Calculations on tetragonal ordered WGe$_{0.5}$Si$_{1.5}$ (I4$_{1}$md) with r²SCAN+rVV10 yield a calculated E$_{g}$ of 0.00 eV.

With PBE+D3(BJ), we obtain for trigonal TaWS$_{2}$Se$_{2}$ (P3m1) (-1.6% biaxial strain in the (0001) plane) a lattice parameter a of 3.237 Å, a lattice constant c of 12.41 Å, a mass density of 8.655 g/cm3, a mean distance to the closest neighbouring atom of 2.469 Å, a d$_{min}$(S–first shell) of 2.414 Å and a largest S–ligand distance in the first coordination shell of 2.440 Å.

With MACE-MPA-0 (machine-learned potential), we obtain for cubic NbO$_{2}$ (Fm-3m) a volume of 10.8 Å^3/atom. Experimentally, NbO2 (I41/a) has a volume of 11.68 Å³/atom (diffraction).

With DFT (PBE), we obtain for rhombohedral Mg$_{5}$Pb (R32) a calculated E$_{g}$ of 0.00 eV.

With DFT (PBEsol), we obtain for orthorhombic Pt$_{3}$Cd$_{3}$Al$_{2}$ (Pmm2) a DOS within ~0.2 eV of E$_{F}$ of 0.316 states/eV per atom.

With vdW-DF-C09, we obtain for cubic ordered Al$_{0.25}$In$_{0.75}$As (P-43m) a calculated minimum direct energy gap of 0.172 eV.

With DFT (PBEsol), we obtain for Na2MgSiO4 (C2221) a calculated minimum direct energy gap of 3.658 eV.

With DFT (PBEsol), we obtain for monoclinic RhCu (Cm) (remark: doubtful: it includes the strain energy of another functional's geometry) a relative energy vs. P-6m2 ordering of -40.56 meV/atom.

Calculations on RbAsF6 (R-3) with PBE+D3 (remark: doubtful) yield a calculated minimum direct energy gap of 4.745 eV.

With rVV10, we obtain for TlInAsBr (Fmmm) a DOS(E$_{F}$) of 0.231 states/eV per atom.

With DFT (PBEsol), we obtain for monoclinic YGaSc$_{2}$Al$_{2}$N$_{6}$ (C2) (at 2 GPa) a calculated minimum direct energy gap of 1.741 eV.

Calculations on orthorhombic ordered Mg$_{0.5}$Zn$_{0.5}$O (Cmmm) (-1.6% biaxial strain in the (001) plane) with vdW-DF-cx+U yield a ΔE vs. the undeformed cell of 2.555 meV/atom and a mean in-plane stress σ$_{∥}$ (positive = tensile) of -1.857 GPa.